Calculated properties

Sr2MgIr4Sn3 [P-4m2]; OFR2; density of states within about 0.4 eV of the Fermi level 0.416 states/eV per atom
Sc6IrTe2 [P31m], Se substituting for Te, 1 in 12; LDA; density of states within about 0.4 eV of the Fermi level 1.012 states/eV per atom
Co3Ni4Al7 [Pm]; HSE06; density of states within about 0.4 eV of the Fermi level 0.317 states/eV per atom
TaAg2Cu [P4/mmm]; N12; density of states within about 0.4 eV of the Fermi level 0.534 states/eV per atom
ScNi5Al4 [P4/mmm], Cu substitutional on Ni (CuNi) (14-fold site), site fraction 1/20; GGA-PBEsol; density of states within about 0.4 eV of the Fermi level 0.490 states/eV per atom
Ca2Au3InGa4 [P-4m2], Tl substitutional on In (TlIn), site fraction 1/4; r²SCAN+SOC; density of states within about 0.4 eV of the Fermi level 0.363 states/eV per atom
full-Heusler MnCo2Ge; HSE06; density of states within about 0.4 eV of the Fermi level 0.486 states/eV per atom; spin polarisation near the Fermi level -32.89 %; largest spin moment on one atom 3.667 μB; vs experimental value: ordered moment = 3.25 μB (for Mn, XMCD)
Ni8AgCu4Sn3 [Pmmm], Mn substitutional on Ni (MnNi) (next to 2 Ag, 4 Cu, 4 Ni and 2 Sn), site fraction 1/16; r²SCAN+rVV10; density of states within about 0.4 eV of the Fermi level 0.468 states/eV per atom; spin polarisation near the Fermi level -6.75 %; net spin moment of the cell 3.868 μB; largest spin moment on one atom 3.895 μB